Computed values

compound; space group; system; method; remark; result; experiment
omega-tantalum; -; -; DFT (r2SCAN); -; volume 18 Å³/atom; Ta (P-421m): volume 18.41 Å³/atom (diffraction)
SnBiSbS4; -; sheet; DFT (PBEsol); -; "mean distance to the nearest neighbour 2.756 Å; height between the outermost atoms 9.896 Å; lattice constant a 3.957 Å; mean distance from the S site to its first shell of neighbours 2.822 Å"; -
AgZr2; I4/mmm; -; DFT (PBE); -; energy of formation -0.1 eV/atom; -
Sn4HfGe3; No. 156; -; rSCAN; -; theoretical smallest direct gap 0.286 eV; -
Na2TaNbO6; R-3; -3% uniaxial strain along [0001]; DFT-LDA; doubtful; hole mass (harmonic mean over directions) 3.876 m_e; -
CoNiCu; No. 42; -; DFT (PBE); -; "density of states within about 0.2 eV of the Fermi level 1.230 states/eV per atom; mean Fermi velocity 2.656 10⁵ m/s; spin polarisation near the Fermi level -71.43 %; largest spin moment on one atom 1.772 μB"; -
PdAuSn4Sb4; No. 21; -; DFT (PBE); -; density of states within about 0.2 eV of the Fermi level 0.493 states/eV per atom; -
KScRu2O6; P4/mmm; -; MACE-MPA-0 (machine-learned potential); -; "elastic constant C44 2.19 GPa; Poisson's ratio (Hill average) 0.446"; -
wurtzite indium nitride; -; sheared by +1.5% between the [11-20] and [0001] axes; DFT (PBEsol); -; "energy relative to the unstrained cell 0.529 meV/atom; shear stress 0.703 GPa"; -
hexagonal divanadium nitride; -; -1% [11-20] uniaxial strain; GFN1-xTB (tight binding); -; "energy relative to the unstrained cell 0.423 meV/atom; uniaxial stress, positive in tension -1.714 GPa"; -
Pb2TiNbO6; No. 123; -0.75% isotropic strain within the (001) plane; DFT (PBE); -; "lattice constant a 4.000 Å; lattice constant c 8.104 Å; density 8.340 g/cm³; mean distance to the nearest neighbour 2.151 Å; shortest distance from Ti to its first shell of neighbours 2.000 Å; longest distance from Ti to its first shell of neighbours 2.014 Å"; -
Mg2LaTaO6; C2/m; -; MACE-MPA-0+D3(BJ) (machine-learned potential); -; energy of formation -3.1 eV/atom; -